Crystal  Symmetry  System  lab value  Theory  Remark  Result
Mg2 Pd2 Y1  I4/mmm, no. 139  -  -  PET-OMat-S (machine-learned potential)  -  energy of formation -0.63 eV per atom
AuCuAl2Se4  I-4  -  -  PBEsol+D3(BJ)  -  energy of formation -0.44 eV per atom
Gd3RbTl2S6  C2/m  -  -  r2SCAN meta-GGA  -  energy of formation -1.86 eV per atom
Al1 Ga2 In1 P4  R3m, no. 160  -  -  MGGAC  -  calculated smallest direct gap 2.307 eV
Al1 As1 Ga1 Sb1  R3m, no. 160  -1% (0001) biaxial strain  -  PET-OMat-S (machine-learned potential)  -  volume 26.6 Å³ per atom
Fe1 Na1 S3  R-3, no. 148  -  -  r2SCAN meta-GGA  -  volume 19.1 Å³ per atom
As2 Ba1 Cu4  Cmmm, no. 65  under 5 GPa pressure  As2 Ba1 Cu4 (R-3m) at ambient pressure: volume = 18.09 Å³/atom (diffraction)  DFT (PBEsol)  -  volume 16.7 Å³ per atom
Al2 As4 In3 N1  Imm2, no. 44  -  -  rMS-RPBEl  doubtful: it includes the strain energy of another functional's geometry  energy of formation -0.28 eV per atom
Pt1 Te4 Ti1  P-3m1, no. 164  -  -  r²SCAN+D3(BJ)  -  volume 26.5 Å³ per atom
Au1 Ir4 Ni1  P4/mmm, no. 123  -  -  HSE06 hybrid DFT  -  elastic constant C33 364.6 GPa; elastic constant C44 137.3 GPa; Poisson's ratio (Hill average) 0.294; longitudinal speed of sound in a polycrystal 4.843 km/s; transverse speed of sound in a polycrystal 2.615 km/s; elastic Debye temperature 360.3 K
As1 Cs1 Na2  Fm-3m, no. 225  -  -  PET-OMat-S (machine-learned potential)  without LO-TO splitting  top optical phonon 133 cm⁻¹
F2 La1 Lu3 N2 Se2  Cm, no. 8  -  -  r2SCAN meta-GGA  -  static permittivity 14.7
Zn7Se2Te5  R3m  -  -  Stillinger-Weber (force field)  -  volume 26.7 Å³ per atom
As1 Na2 P1 S4  P1, no. 1  under uniaxial strain of -1% in the [001] direction  -  r2SCAN meta-GGA  -  static permittivity 7.4
Hg3 K6 O1  C2/m, no. 12  -  -  rev-vdW-DF2  doubtful: it includes the strain energy of another functional's geometry  energy of formation -0.49 eV per atom
wurtzite cadmium telluride  -  shear strain of +1.5% between the [11-20] and [1-100] directions  -  r2SCAN meta-GGA  -  lowest optical phonon at the zone centre (negative if imaginary) 28.12 cm⁻¹
NaCl-type strontia  -  -  volume = 17.01 Å³/atom (diffraction)  optB88-vdW  -  volume 17.4 Å³ per atom
Al1 Cr2 Mn3  P4/mmm, no. 123  +3% (001) biaxial strain  -  DFT (PBEsol)  -  calculated band gap 0.00 eV
Ta2Ni3Ir  R-3m  -  -  r2SCAN meta-GGA  -  energy of formation -0.34 eV per atom
L10 manganese aluminum  -  under uniaxial strain of +1% in the [100] direction  -  BEEF-vdW  -  volume 13.3 Å³ per atom
Ta2 Tl1  I4/mmm, no. 139  -  -  rSCAN  -  calculated band gap 0.00 eV
Lu1 Na1 Po2  R-3m, no. 166  +2.4% strain along [11-20], no Poisson relaxation  -  HSE06 hybrid DFT  -  calculated band gap 1.73 eV
Co1 Fe2 Ni1  F222, no. 22  -  -  PET-OMat-S (machine-learned potential)  -  volume 11.3 Å³ per atom
In2 P1 Sb1  C2/m, no. 12  -  -  HSE12s  -  lowest optical phonon at the zone centre (negative if imaginary) 73.50 cm⁻¹